At the DFT-PBEsol level, La2RhNi8Al [Cmmm] shows a density of states N(E) averaged over approximately E$_{F}$ ± 0.4 eV of 1.019 states/eV per atom.
According to HISS, substitutional phosphorus on the selenium site (P$_{Se}$) in Pt$_{2}$AgSe$_{4}$ [#141] (1 in 16) has a density of states N(E) averaged over approximately E$_{F}$ ± 0.4 eV of 0.381 states/eV per atom.
At the r²SCAN+rVV10 level, Sr$_{3}$MgN [#221] shows a density of states N(E) averaged over approximately E$_{F}$ ± 0.4 eV of 0.752 states/eV per atom.
At the MACE-MPA-0 (machine-learned potential) level, Mg$_{2}$RuSn (0001) [#194] (8.6 Å film) shows a surface energy of 0.84 J m⁻².
According to DFT-PBEsol, LiFeSn2O6 [R3] has a hole effective mass (harmonic mean over directions) of 1.893 m_0 and a max. atomic spin moment m$_{s}$ of 3.951 Bohr magnetons.
At the PET-OMAD-S (machine-learned potential) level, neutral antisite tungsten on the niobium sublattice (W$_{Nb}$) in TiNbWRu [#47] (32-atom cell, from the pure elements) shows a defect formation enthalpy ΔH$_{f}$ of 0.22 eV.
According to hybrid DFT (HSE06), Pd$_{5}$InSb [#123] has a density of states N(E) averaged over approximately E$_{F}$ ± 0.4 eV of 0.164 states/eV per atom.
At the DFT-PBEsol level, the (010) surface of CdNiF4 [Cmmm] (10.4 Å film) shows a surface energy of 0.47 J m⁻².
At the HISS level, BaScAuS$_{3}$ (010) [#11] (7.8 Å film) shows an IP of 6.17 eV.
According to GAM, A15 Ta$_{3}$Au has a density of states N(E) averaged over approximately E$_{F}$ ± 0.4 eV of 1.146 states/eV per atom.
At the hybrid DFT (HSE06) level, a (010) slab of thallium(III) selenide (Tl$_{2}$Se$_{3}$) [#15] (6.3 Å film) shows a CBM depth below vacuum of 3.51 eV.
According to PET-OMat-S+D3(BJ) (machine-learned potential), Ge substituting for P (site 2 of 5) in SbP5 [Cm] (1 in 30) has an energy of substitution of -0.03 eV.
At the DFT (r2SCAN) level, substitutional sulfur on the oxygen site (S$_{O}$) in CaCu$_{3}$Sn$_{4}$O$_{12}$ [#204] (1 in 24) shows a total magnetic moment per cell of 6 Bohr magnetons and a max. atomic spin moment m$_{s}$ of 0.680 Bohr magnetons.
At the HISS level, SrHOCl (11-20) [#186] (4.1 Å film) shows a theoretical minimum vertical band gap of 6.461 eV.
At the DFT-PBEsol level, LaLu$_{3}$O$_{6}$ [#8] shows a cell volume per atom of 13.5 Å^3/atom.
According to DFT (r2SCAN), a neutral copper vacancy (V$_{Cu}$) in copper(II) oxide (CuO) [#87] (32-atom cell) has a mean outward NN displacement Δr around the defect of 0.227 angstrom and a largest displacement magnitude among host-lattice atoms of 0.503 angstrom.
At the DFT-PBEsol level, MnIr2Al3 [P4/mmm] shows a cell volume per atom of 13.0 Å^3/atom.
At the PBEsol+DMFT level, a (001) film of Fe4Zn3 (about 10 Å thick ({100} on the underlying cubic axes)) shows a largest paramagnetic-state d-shell local moment at long times of 1.531 Bohr magnetons, an instantaneous d-shell moment (maximum over sites) of 2.194 Bohr magnetons and a quasiparticle mass enhancement of 3.184.
According to DFT-PBEsol, the (11-20) surface of CoPd4Ni3 [P3m1] (3.9 Å film) has a magnetization M of 0.71 μ_B/atom.
At the DFT (LDA) level, ScPtCu [#107] shows a density of states N(E) averaged over approximately E$_{F}$ ± 0.2 eV of 0.527 states/eV per atom and a Fermi-surface average of v$_{F}$ of 4.318 10⁵ m/s.
According to PBEsol+DMFT, substitutional molybdenum on the manganese site (Mo$_{Mn}$) in Ta$_{2}$MnSe$_{4}$ [#2] (1 in 4) has a largest paramagnetic-state d-shell local moment at long times of 4.015 Bohr magnetons and an instantaneous d-shell moment (maximum over sites) of 4.097 Bohr magnetons.
At the hybrid DFT (HSE06) level, Ti3GaN2 [P63/mmc] shows a density of states N(E) averaged over approximately E$_{F}$ ± 0.4 eV of 0.389 states/eV per atom.
According to DFT-PBEsol, Ti$_{3}$CN$_{2}$ (100) [#129] (7.5 Å film) has a work function φ of 3.38 eV.
According to DFT-PBEsol, VMn$_{5}$Ga$_{4}$ (101) [#123] (11.1 Å film) (remark: doubtful) has a magnetization M of 1.01 μ_B/atom.
According to SOGGA11-X, RbScTl2Cl6 [R3] has a theoretical maximum gap around the Fermi energy of 6.632 eV and a theoretical E$_{gap}$ (HOMO-LUMO) of 6.632 eV.
At the r²SCAN+D3(BJ) level, an ultrathin sheet of Hf$_{2}$SnSe$_{6}$ [#162] (3 layers) shows a cleavage energy E$_{cl}$ of 0.33 J m⁻².
At the PBEsol+SOC level, awaruite (Ni$_{3}$Fe) shows a density of states N(E) averaged over approximately E$_{F}$ ± 0.4 eV of 0.910 states/eV per atom, a max. atomic spin moment m$_{s}$ of 2.862 Bohr magnetons and a largest magnitude of the atomic orbital moment μ$_{L}$ of 0.056 Bohr magnetons. Experimentally, it has an ordered moment of 2.75 μB (for Fe, neutron diffraction).
At the r²SCAN+SOC level, a neutral rhodium vacancy (V$_{Rh}$) in RhPdCuAl [#216] (32-atom cell, from the pure elements) shows a defect formation enthalpy ΔH$_{f}$ of 1.55 eV.
At the DFT-PBEsol level, Cs$_{2}$PoAt$_{6}$ (111) [#225] (20.7 Å film) (remark: doubtful: the cell isn't fully relaxed) shows a surface energy of 0.07 J m⁻².
According to r²SCAN+SOC, the neutral hydrogen interstitial (H$_{i}$) in Ca$_{2}$Rh$_{3}$CuSb$_{4}$ [#115] (30-atom cell) has a density of states N(E) averaged over approximately E$_{F}$ ± 0.4 eV of 0.485 states/eV per atom.
At the MS-PBEl level, Sc$_{5}$Fe [#12] shows a theoretical band gap E$_{g}$ of 0.00 eV.
At the hybrid DFT (HSE06) level, the (11-20) surface of Co4Pd [R-3m] (6.3 Å film) (remark: doubtful: it includes the strain energy of another functional's geometry) shows a surface energy of 1.56 J m⁻².